Calculated properties

## ditungsten nitride (W₂N) (R-3m), P = 8 GPa
DFT-HSE06 results
volume per atom: 12 Å3/atom

## ordered AgCdI₁.₅Cl₁.₅ (Cm)
PET-OMAD-S (machine-learned potential) results
volume per atom: 29 Å3/atom

## AgIn₃As₂Te₂ (P-4m2)
DFT-PBEsol results
volume per atom: 31 Å3/atom

## Cs₅H₃F₂ (C2/m)
PET-MAD-S 1.6 (machine-learned potential) results
volume per atom: 30 Å3/atom

## alpha-bismuth, +3% [1-100] uniaxial strain
DFT-r2SCAN results
volume per atom: 37 Å3/atom
expt.: unstrained Bi (R-3m): volume = 35.39 Å³/atom (diffraction)

## K₂NaSb (F-43m)
MACE-MPA-0 (machine-learned potential) results
volume per atom: 33 Å3/atom

## Ti₂Co (I4/mmm)
LAK results
volume per atom: 15 Å3/atom
expt.: Ti2Co (Fd-3m): volume = 12.70 Å³/atom (diffraction)

## ordered In₀.₅Al₀.₅As₀.₇₅Sb₀.₂₅ (Cm)
DFT-PBEsol results
volume per atom: 27 Å3/atom

## ZrTi₂O₆ (Cm), P = 7.5 GPa
DFT-HSE06 results
volume per atom: 11 Å3/atom

## TiFe₄Pd (F-43m)
DFT-PBEsol results
remark: doubtful
volume per atom: 12 Å3/atom

## AgLaO₂ (R-3m)
MS2 results
volume per atom: 19 Å3/atom

## TiPtZnIn (F-43m)
optB88-vdW results
volume per atom: 17 Å3/atom

## CdAlBiTe (R3m)
PET-OMAD-S (machine-learned potential) results
volume per atom: 33 Å3/atom

## TiAuIn (F-43m), +3% biaxial strain in the (001) plane
DFT-PBEsol results
volume per atom: 21 Å3/atom

## Ca₂ScO₃Cl (P4/nmm)
DFT-r2SCAN results
volume per atom: 15 Å3/atom

## Fe4Ir (I4/m), +3% uniaxial strain along [110]
DFT-PBEsol results
volume per atom: 12 Å3/atom